- bcc vanadium, on the r2SCAN structure: RPA bulk modulus 169 GPa; vs measured: bulk modulus 161.9 GPa (298 K)
- ZnWO4 (P2/c): r2SCAN bulk modulus 162 GPa; vs measured: bulk modulus 145 GPa (wolframite, powder, high-pressure x-ray diffraction)
- magnesium chromite (#63): r2SCAN+D4 bulk modulus 208 GPa; vs measured: bulk modulus 185.4 GPa (with its pressure derivative fixed at 4, by x-ray diffraction under pressure)
- L12 CoPt3: B3LYP bulk modulus 185 GPa